DFT results

Formula & Space group & System & Functional & Result & experiment \\
\hline
Hf2 N4 Si1 & Fd$\bar{3}$m, no. 227 & - & DFT-r2SCAN & ρ 9.08 g/cm^3; formation energy ΔE$_{cp}$ relative to the most competing phases 257 meV per atom; crystal binding energy relative to isolated atoms 6.64 eV per atom; density of states at the Fermi level 0.11 per eV per atom & - \\
Fe3CoN & P4/mmm & double counting: fixed, bands: r2scan, kelvin: 600 & r²SCAN+DMFT at 600 K with a fixed double counting, paramagnetic & PM-state E$_{gap}$ (DMFT) 0.0 eV; maximum single-axis long-lived local moment of the paramagnetic phase from DMFT 2.67 μB; maximum root-mean-square z component of the instantaneous local moment in DMFT 2.86 μB & - \\
CaMnHf2Se6 & C2/m & - & DFT-r2SCAN & formation enthalpy -1.56 eV per atom & - \\
Ag1 Cs1 Cu1 F5 & C2/c, no. 15 & - & r²SCAN+U+rVV10 & average volume per atom 16.1 Å³/atom & - \\
Co2B & Fddd & - & DFT-r2SCAN & average volume per atom 8.6 Å³/atom & Co2B (I4/mcm): volume = 8.85 Å³/atom (diffraction) \\
Ba1 Ge2 Y1 & Cmcm, no. 63 & - & DFT-r2SCAN & net magnetization 0.00 μB/atom & - \\
triplite-type lithium iron fluorosulphate & - & - & r²SCANh & net magnetization 0.00 μB/atom & - \\
Be15SiB2C6 & P-4m2 & - & DFT-r2SCAN & bulk modulus B 194 GPa & - \\
Ru6 Si1 & P2$_{1}$/m, no. 11 & - & DFT-r2SCAN & average volume per atom 13.3 Å³/atom & - \\
yttrium orthocobaltite & Pnma, no. 62 & - & DFT-HSE06 & net magnetization 0.00 μB/atom & - \\
B2 Fe2 Mg3 Ni1 O10 & Pbam, no. 55 & - & r²SCAN+U & formation enthalpy -2.42 eV per atom & - \\
potassium manganate(VI) & Pnma, no. 62 & j: 0.2, double counting: following, bands: pbesol, kelvin: 600 & PBEsol+DMFT at 600 K with J = 0.2 eV, paramagnetic & PM-state E$_{gap}$ (DMFT) 0.0 eV; maximum single-axis long-lived local moment of the paramagnetic phase from DMFT 0.67 μB; maximum root-mean-square z component of the instantaneous local moment in DMFT 1.69 μB & - \\
Ba3 Gd4 O9 & R32, no. 155 & - & DFT-r2SCAN & elastic shear modulus 44 GPa; Young modulus 117 GPa & - \\
Al3 B1 O6 & P$\bar{1}$, no. 2 & - & DFT-HSE06 & calculated electronic band gap 7.59 eV & - \\
Fe3 O10 Si1 Ti2 & P1, no. 1 & - & r²SCAN+U & net magnetization 0.00 μB/atom & - \\
In1 Mn2 O6 U1 & R3, no. 146 & - & r²SCAN+U & formation enthalpy -2.56 eV per atom & - \\